DFT-HSE06 run on Cd6SiO8 (Fm-3m), at 2 GPa finished: calculated bandgap energy = 1.4 eV
r2SCANh run on RbLaS2 (P63/mmc), on the lattice of RbYbS2 finished: calculated bandgap energy = 3.1 eV; vs experiment: RbLaS2 (R-3m): band gap 3.84 eV (doped, band edge in photoluminescence excitation)
MS0 run on VSSe (Cm), spins alternating (010) planes finished: calculated bandgap energy = 0.0 eV
AM05 run on Nb8Fe (I4/mmm) finished: calculated bandgap energy = 0.0 eV
DFT-r2SCAN run on GaInAl4P4As2 (Cm), +4.5% uniaxial strain along [001] finished: calculated bandgap energy = 1.5 eV
DFT-r2SCAN run on Y2SeH4 (R-3m) finished: calculated bandgap energy = 1.6 eV
OFR2 run on Y2HfTiZn12 (P-6m2) finished: calculated bandgap energy = 0.0 eV
DFT-HSE06 run on PbPdTi (F-43m) finished: calculated bandgap energy = 0.6 eV
DFT-r2SCAN run on Ga5In3N5As3 (Pmm2) finished: calculated bandgap energy = 0.0 eV
PBEsol+DMFT run on C10H12Br2CuN4O2 (P-1), at 2 GPa finished: calculated bandgap energy = 0.0 eV
DFT (LDA) run on MgCa (Pm-3m) finished: calculated bandgap energy = 0.0 eV
evGW0@r2SCAN run on Co4AsP3S4 (Cm) (remark: doubtful) finished: calculated bandgap energy = 1.2 eV